Benchmark for Cs2LiNd(BO3)2 (Pbcm)

### Volume
| source | value | notes |
|---|---|---|
| r2SCAN | 15.52 Å³/atom | calculated |
| experiment | 15.47 Å³/atom | 296 K, diffraction |